DFT results

With PBE, we obtain for Ag2Ba7Sr2Se8 (R-3m) a volume of 35 Å³ per atom. Calculations on Ni4O11Sm4 (P-1) with r²SCAN+U yield a volume of 12 Å³ per atom. With r2SCAN, we obtain for CoMnS2 (P-3m1) a volume of 16 Å³ per atom. With r²SCAN+rVV10, we obtain for AgCl7Zr (C2/m) a volume of 26 Å³ per atom. Calculations on Cs3F5Sn (Cmc21) with r²SCAN+rVV10 yield a volume of 24 Å³ per atom. Calculations on Br2ClRh (Fddd) with r²SCAN+rVV10 yield a volume of 25 Å³ per atom. With PBE, we obtain for B6Cr2Pr (Immm) a volume of 10 Å³ per atom. With r2SCAN, we obtain for Ag2La2O10Ti3 (I4/mmm) a volume of 12 Å³ per atom. Experiment gives it a volume of 12.43 Å³/atom (diffraction). Calculations on glaserite-type K3O8ScV2 with PBEsol yield a volume of 15 Å³ per atom. Experimentally, K3O8ScV2 (P-3m1) has a volume of 15.36 Å³/atom (293 K, diffraction). Calculations on Ba15Ni2P2 (Immm) with r2SCAN yield a volume of 55 Å³ per atom. With PBE, we obtain for B6CrW2 (Cmcm) (non-spin-polarized) a volume of 9 Å³ per atom. Calculations on MgS4SiSr (I-4) with r²SCAN+rVV10 yield a volume of 23 Å³ per atom. With r2SCAN, we obtain for CdCo2O4 (Fd-3m) a volume of 10 Å³ per atom. Calculations on SrPt2Si2 (P4/nmm) (no spin) with r2SCAN yield a volume of 18 Å³ per atom. With PBE, we obtain for CSi (R-3m) a volume of 11 Å³ per atom. In the lab, CSi (R3m) shows a volume of 10.33 Å³/atom (diffraction). With r²SCAN+rVV10, we obtain for MoSbSe2 (P3m1) a volume of 29 Å³ per atom. With r2SCAN, we obtain for Sc6BeZnN2 (Fm-3m) a volume of 17 Å³ per atom. With r2SCAN, we obtain for NaLaBe4N4 (I422) a volume of 11 Å³ per atom. With r2SCAN, we obtain for Ba3Br3P (P2/m) a volume of 41 Å³ per atom. Calculations on F2HgK2 (P4/nmm) with r2SCAN yield a volume of 22 Å³ per atom. Calculations on Be3O8P2 (R3m) with r²SCAN+rVV10 yield a volume of 12 Å³ per atom. Calculations on Tc3S2Br5 (R3) with r²SCAN+rVV10 yield a volume of 29 Å³ per atom. Calculations on Al2Mg2Se5 (Cc) with r²SCAN+rVV10 yield a volume of 25 Å³ per atom. Calculations on TiCl3 (P-1) with r²SCAN+U yield a volume of 26 Å³ per atom. Experiment gives TiCl3 (R-3) a volume of 24.04 Å³/atom (diffraction).